{"formula": "TiCl2", "sg": "P-3m1", "case": "pressurized to 1 GPa", "xc": "DFT (LDA)", "density of states within about 0.2 eV of the Fermi level [states/eV per atom]": 0.651}
{"formula": "MnFeNi2", "sg": "Pmmm", "case": "(100)-plane biaxial strain: -2%", "xc": "RPBE", "density of states within about 0.2 eV of the Fermi level [states/eV per atom]": 0.903, "spin polarisation near the Fermi level [%]": -43.11, "largest spin moment on one atom [μB]": 3.179}
{"formula": "SrTiNi2Zn", "sg": "Amm2", "case": "(001)-plane biaxial strain: +1%", "xc": "DFT-PBEsol", "density of states within about 0.2 eV of the Fermi level [states/eV per atom]": 0.858, "energy relative to the unstrained cell [meV/atom]": 0.617, "mean in-plane stress, positive in tension [GPa]": 0.682}
{"formula": "ordered Ta0.5Nb0.5C", "sg": "R-3m", "xc": "DFT-PBE", "density of states within about 0.2 eV of the Fermi level [states/eV per atom]": 0.330, "mean Fermi velocity [10⁵ m/s]": 7.618}
{"formula": "Sr2MoCrO6", "sg": "P4/mmm", "case": "+2% equibiaxial strain in (001), other strain components zero", "xc": "DFT-PBE", "remark": "not the ground state", "density of states within about 0.2 eV of the Fermi level [states/eV per atom]": 0.327, "spin polarisation near the Fermi level [%]": 12.19, "largest spin moment on one atom [μB]": 2.317}
{"formula": "TiOsAs", "sg": "P31m", "case": "same cell size and shape as TiOsP", "xc": "DFT (LDA)", "density of states within about 0.2 eV of the Fermi level [states/eV per atom]": 0.690}
{"formula": "Mo4FeCoB4", "sg": "P4/m", "case": "(110)-plane biaxial strain: -2%", "xc": "PW91", "density of states within about 0.2 eV of the Fermi level [states/eV per atom]": 0.546, "spin polarisation near the Fermi level [%]": -20.02, "largest spin moment on one atom [μB]": 1.770}
{"formula": "MoSiC2", "sg": "P63mc", "case": "(0001)-plane biaxial strain: +2%", "xc": "DFT-PBE", "remark": "doubtful: the average over energy may be far from the value at the Fermi level itself, and can even change the other way", "density of states within about 0.2 eV of the Fermi level [states/eV per atom]": 0.347}
{"formula": "Heusler Ni2MnIn", "case": "(001)-plane biaxial strain: -2.4%", "xc": "DFT-PBE", "density of states within about 0.2 eV of the Fermi level [states/eV per atom]": 0.714, "mean Fermi velocity [10⁵ m/s]": 4.278, "spin polarisation near the Fermi level [%]": -37.08, "largest spin moment on one atom [μB]": 3.459, "energy relative to the unstrained cell [meV/atom]": 2.179, "mean in-plane stress, positive in tension [GPa]": -0.726, "measured": "unstrained Ni2MnIn (Fm-3m): ordered moment = 3.7 μB (for Mn, 15 K, XMCD)"}
{"formula": "PtTe2", "sg": "P-3m1", "xc": "rev-vdW-DF2", "density of states within about 0.2 eV of the Fermi level [states/eV per atom]": 0.440, "Drude plasma energy (mean over directions) [eV]": 4.576, "Drude plasma energy (in the basal plane) [eV]": 4.706, "Drude plasma energy (along c) [eV]": 4.305, "resistivity times mean free path, ρλ (mean over directions) [10⁻¹⁶ Ω m²]": 16.82, "resistivity times mean free path, ρλ (in the basal plane) [10⁻¹⁶ Ω m²]": 16.49, "measured": "plasma energy = 3.43 eV (in the basal plane, at 10 K, from infrared reflectivity, on a single crystal), plasma energy = 3.43 eV (in the basal plane, 10 K, Drude-Lorentz fit to infrared conductivity)"}
{"formula": "Sr2ZrNbO6", "sg": "I4/m", "xc": "DFT-PBE", "density of states within about 0.2 eV of the Fermi level [states/eV per atom]": 0.245, "energy relative to the P4/mmm structure [meV/atom]": -16.61}
{"formula": "MgZr2TiBi2", "sg": "Immm", "case": "(001)-plane biaxial strain: +2%", "xc": "DFT (LDA)", "density of states within about 0.2 eV of the Fermi level [states/eV per atom]": 0.720}
{"formula": "Co2ZrSi2", "sg": "I4/mmm", "case": "+3% [001] uniaxial strain", "xc": "DFT-PBEsol", "density of states within about 0.2 eV of the Fermi level [states/eV per atom]": 0.481, "energy relative to the unstrained cell [meV/atom]": 9.829, "uniaxial stress, positive in tension [GPa]": 8.134}
{"formula": "Fe3Ni3C2", "sg": "C2", "case": "-3% [001] uniaxial strain", "xc": "DFT-PBEsol", "density of states within about 0.2 eV of the Fermi level [states/eV per atom]": 0.792, "spin polarisation near the Fermi level [%]": -32.67, "largest spin moment on one atom [μB]": 1.843, "energy relative to the unstrained cell [meV/atom]": 6.160, "uniaxial stress, positive in tension [GPa]": -6.504}
{"formula": "ordered CaSiS1.5Te1.5", "sg": "C2/m", "case": "same cell size and shape as Cd2Si2S3Te3", "xc": "rev-vdW-DF2", "remark": "doubtful", "density of states within about 0.2 eV of the Fermi level [states/eV per atom]": 0.292}
{"formula": "hcp Hf", "xc": "DFT-PBE", "density of states within about 0.2 eV of the Fermi level [states/eV per atom]": 0.781, "mean Fermi velocity [10⁵ m/s]": 3.596, "Drude plasma energy (mean over directions) [eV]": 4.260, "Drude plasma energy (in the basal plane) [eV]": 4.176, "Drude plasma energy (along c) [eV]": 4.422, "resistivity times mean free path, ρλ (mean over directions) [10⁻¹⁶ Ω m²]": 13.53}